LiSrP in P63/mmc, on the lattice of LiBaP by r²SCAN → mean nearest-neighbor separation 2.867 Å, mean bond length between the Sr site and its 12 nearest neighbours 3.396 Å
Hf2CoN in Cmcm, [010] axis strained uniaxially by -1.6% by PET-MAD-S 1.6 (machine-learned potential) → lowest q = 0 optical phonon frequency ν_opt (minus sign if imaginary) 57.14 1/cm
AgScS2 in P-4m2 by BEEF-vdW (remark: without LO-TO splitting) → top zone-centre optical mode 324 1/cm
VNi2Ag in P4/mmm by GGA-PBEsol → V/N 12.5 A^3/atom
WCu5 in C2/m by GGA-PBEsol → V/N 12.2 A^3/atom
La2PdCuGe2 in P-6m2 by r²SCAN → DOS near EF (about ±0.2 eV) 0.488 states/eV per atom, intraband plasma frequency ωp (isotropic average) 2.926 eV, unscreened plasma energy in the basal plane 3.541 eV, intraband plasma frequency ωp (E ∥ c) 0.788 eV, bulk resistivity × MFP, directional mean 28.49 10⁻¹⁶ Ω m², basal-plane ρλ 19.55 10⁻¹⁶ Ω m²
Sb2S2Se in R-3m by DFT-LDA (remark: doubtful: the gap is so narrow that the bands may be crossed or inverted) → calculated Eg (direct) 0.039 eV; vs experiment: Sb2S2Se (alloy, Pnma): band gap = 1.42 eV (film, optical transmission)
face-centered cubic Ag, [111] axis strained uniaxially by +0.8% by EAM (force field) → E(ε) − E(0) 0.485 meV/atom, uniaxial stress (tension positive) 1.132 GPa
ordered Mg0.25Hg0.75Te in P-43m by PET-OMAD-S (machine-learned potential) → VRH shear modulus G 8.08 GPa, Young's modulus E in the Hill approximation 22.58 GPa, elastic constant C11 41.49 GPa, elastic constant C12 33.72 GPa, elastic constant C44 13.15 GPa, ν_VRH 0.396
ordered Sr0.5Ca0.5RuSi0.25Ge0.75 in I4mm, +2.4% (001) biaxial strain, out-of-plane dimension fixed by MACE-MPA-0 (machine-learned potential) (remark: without LO-TO splitting) → top zone-centre optical mode 319 1/cm
Li5Ga4 in P-3m1 by AM05 → DOS near EF (about ±0.2 eV) 0.135 states/eV per atom
TeO3 in R-3c by HSE (remark: doubtful: it includes the strain energy of another functional's geometry) → formation enthalpy -0.85 eV per atom; vs experiment: formation enthalpy = -348 kJ/mol (298 K)
CaLa2Zn3 in P4/mmm by SevenNet-0 (machine-learned potential) → VRH shear modulus G 16.30 GPa, Young's modulus E in the Hill approximation 43.39 GPa, elastic constant C11 61.23 GPa, elastic constant C12 35.15 GPa, elastic constant C13 32.52 GPa, elastic constant C33 61.57 GPa
MoRu3 in Pmmn by GGA-PBEsol → DOS near EF (about ±0.2 eV) 0.962 states/eV per atom, relative energy E_rel (reference: P63/mmc structure) 18.12 meV/atom
CaAl2Se4 in I-42m by GGA-PBEsol → lowest q = 0 optical phonon frequency ν_opt (minus sign if imaginary) 69.86 1/cm
Rb4CdP2 in R-3m by GGA-PBEsol (remark: doubtful) → average high-frequency dielectric constant 5.038, directionally averaged long-wavelength refractive index 2.245